Computed values

Compound	Symmetry	System	Theory	Remark	Result	experiment
In3Ag5Cu2	Pm	biaxially strained by -1.5% in the (001) plane	GGA-PBE	-	d_max from Ag to its first coordination shell 3.424 Å; ε⊥ (normal to the (001) plane) 1.768 %	-
wurtzite aluminum nitride	-	+1.2% strain applied along the [0001] axis	GGA-PBE	-	direction-averaged optical dielectric constant 4.541; directionally averaged long-wavelength refractive index 2.131; birefringence Δn (ne − no) 0.056	unstrained AlN (P63mc): electronic permittivity = 4.6, refractive index = 2.15 (infrared)
rutile-type zirconium dioxide	-	biaxially strained by +3.6% in the (001) plane	GGA-PBEsol	-	calculated band gap Eg 3.41 eV	unstrained ZrO2 (P21/c): band gap = 5.5 eV
ordered Cd0.5Zn0.5S	P3m1	biaxially strained by +2% in the (0001) plane	GGA-PBEsol	-	lattice constant a 4.016 Å; lattice constant c 6.435 Å; density ρ 4.469 g/cm³; average nearest-neighbor distance ⟨dNN⟩ 2.388 Å; distance from zinc to the closest atom in its first coordination shell 2.322 Å; d_max from Zn to its first coordination shell 2.410 Å	-
thallium(I) iodide	-	two-dimensional structure, +3% in-plane biaxial strain	LAK	-	VBM depth below vacuum 5.64 eV	-
MoPI	P-6m2	at 1.5 GPa	PBE+D3(BJ)	-	ΔV/V0 -2.135 %	-
NbAl2	P6/mmm	-	RPBE	-	DOS near EF (about ±0.2 eV) 0.632 states/eV per atom; average Fermi velocity 4.095 10⁵ m/s	-
Sn4Ge2Se3Te3	P2/m	4 GPa	PBEsol0	-	calculated band gap Eg 0.00 eV	-
Bi2Co2BaO8	R-3	-	PBE+U	-	E_form -1.52 eV/atom	-
Ti3SeS2	P-6m2	-0.5% strain applied along the [0001] axis	GFN1-xTB (tight binding)	-	DOS near EF (about ±0.2 eV) 2.583 states/eV per atom; strain energy per atom 0.582 meV/atom; σ (uniaxial, tension positive) -0.620 GPa	-
Hg2SrTl	Fm-3m	-	WC	-	DOS near EF (about ±0.2 eV) 0.511 states/eV per atom; average Fermi velocity 8.734 10⁵ m/s	-
SiZrO4	I-4m2	-2.4% biaxial strain in the (001) plane	SevenNet-l3i5 (machine-learned potential)	-	strain energy per atom 11.13 meV/atom; ⟨σ∥⟩ (tension positive) -6.359 GPa	-
HfNbN2	P4/mmm	-	GGA-PBE	-	DOS near EF (about ±0.2 eV) 0.444 states/eV per atom; average Fermi velocity 8.322 10⁵ m/s	-
ordered ZnS0.5Te0.5	R3m	+1.5% strain applied along the [0001] axis	GGA-PBEsol	without LO-TO splitting	highest phonon wavenumber at q = 0 (without LO–TO splitting) 299 cm-1	-
ordered Ga0.5Al0.5As	R3m	-	GGA-PBEsol	-	lowest zone-center optical phonon frequency (negative if imaginary) 52.69 cm-1	-
YCI	-	two-dimensional structure, +0.75% uniaxial strain along the shortest lattice vector	DFT-LDA	-	DOS near EF (about ±0.2 eV) 0.270 states/eV per atom	-